First-principles data

When Sr2PtNiO6 [R-3] is calculated with r2SCAN (remark: doubtful: the gap is so narrow that the bands may be crossed or inverted), the calculated E_g (direct) is 0.274 eV.
We ran PBEsol on AlGaS2Te [Pmm2] (shear strain of +4.5% between the [100] and [001] directions) and found that its calculated bandgap energy is 2.1 eV.
When Ca2NCl [R-3m] (+4.5% shear strain between [1-100] and [11-20]) is calculated with PBEsol, the lowest Γ-point phonon frequency excluding acoustic modes (imaginary reported as negative) is 124.1 1/cm, the direction-averaged optical dielectric constant is 4.746 and the mean long-wavelength refractive index is 2.179.
We ran PBEsol on LiRhNiGa [F-43m] and found that its stiffness matrix element C44 is 92.03 GPa, its ν (Hill average) is 0.304, its polycrystalline longitudinal elastic wave velocity v_l is 5.498 km s⁻¹, its S-wave velocity of the polycrystalline material is 2.917 km s⁻¹ and its Debye temperature derived from elastic moduli is 423.8 K.
We ran MACE-MPA-0 (machine-learned potential) on lutetium silver oxide (LuAg2O4) [I4_1/a] and found that its Voigt–Reuss–Hill shear modulus is 56.52 GPa, its isotropic Young's modulus in the Voigt–Reuss–Hill (VRH) scheme is 150.9 GPa, its stiffness matrix element C11 is 239.6 GPa, its stiffness matrix element C12 is 108.1 GPa, its stiffness matrix element C13 is 99.95 GPa and its stiffness matrix element C33 is 279.2 GPa.
We ran PET-OMat-S (machine-learned potential) on GeSi4C5 [Cm] and found that its Debye temperature derived from elastic moduli is 1004 K.
When AgScInAl intermetallic [Pmmm] (lattice fixed to that of MgScInAl) is calculated with r2SCAN, the calculated bandgap energy is 0.0 eV.
When Sr4Li3AgTe4F4 [I-42m] (-3% uniaxial strain along [110]) is calculated with CAM-B3LYP, the calculated bandgap energy is 6.0 eV.
When Ag5Mg3 intermetallic [C2/m] is calculated with r2SCAN, the average volume per atom is 18 Å³ per atom.
We ran r2SCAN on AuAgSn4 [C2/m] (remark: doubtful) and found that its electronic DOS in a window of about ±0.4 eV centered on the Fermi energy is 0.377 states/eV per atom and its ΔE relative to Imma is -12.36 meV per atom.
We ran r2SCAN on tungsten indium oxide (WInO4) [Cmmm] (+2% uniaxial strain parallel to [010]) and found that its average volume per atom is 12 Å³ per atom.
We ran MACE-MPA-0 (machine-learned potential) on cubic titanium trialuminide and found that its Voigt–Reuss–Hill shear modulus is 66.43 GPa, its isotropic Young's modulus in the Voigt–Reuss–Hill (VRH) scheme is 167.0 GPa, its stiffness matrix element C11 is 178.0 GPa, its stiffness matrix element C12 is 82.81 GPa, its stiffness matrix element C44 is 83.07 GPa and its ν (Hill average) is 0.257. As measured, TiAl3 (I4/mmm) has a Young's modulus of 217 GPa. As measured, TiAl3 (tI8, I4/mmm) has a shear modulus of 93 GPa (polycrystal, average of single-crystal constants). As measured, TiAl3 (I4/mmm) has a Poisson's ratio of 0.196 (ultrasonic pulse echo).